{"formula": "PrAlO3", "sg": "R-3c", "xc": "PET-OMat, Reuss's bound at 300 K, on a structure that the potential relaxed and DFT didn't", "incompressibility [GPa]": 177}
{"formula": "awaruite (FeNi₃)", "xc": "optB88-vdW", "incompressibility [GPa]": 199}
{"formula": "cubic BaF₂", "sg": "Fm-3m", "xc": "r2SCAN+D3", "incompressibility [GPa]": 63, "measured": "bulk modulus = 58.4 GPa (single crystal, 298 K, from single-crystal elastic constants)"}
{"formula": "CrCuO₂", "sg": "R-3m", "xc": "r2SCAN+rVV10, Reuss's bound, as under hydrostatic pressure", "incompressibility [GPa]": 161, "measured": "bulk modulus = 156 GPa (delafossite, rhombohedral, powder, high-pressure XRD)"}
{"formula": "H-phase AlNTi₂", "xc": "r²SCAN", "incompressibility [GPa]": 168, "measured": "bulk modulus = 169 GPa (powder, synchrotron X-ray diffraction in a diamond anvil cell to about 50 GPa)"}
{"formula": "hcp Tm", "sg": "P6₃/mmc", "xc": "vdW-DF3-opt2", "incompressibility [GPa]": 49, "measured": "bulk modulus = 44.5 GPa (hexagonal)"}
{"formula": "scheelite-type CaMoO₄", "xc": "rVV10", "incompressibility [GPa]": 84, "measured": "bulk modulus = 80.5 GPa (single crystal, 298 K, Reuss value from single-crystal elastic constants)"}
{"formula": "NaCl-type LaS", "xc": "HSE06", "incompressibility [GPa]": 87, "measured": "bulk modulus = 89 GPa (powder, synchrotron X-ray diffraction in a diamond anvil cell)"}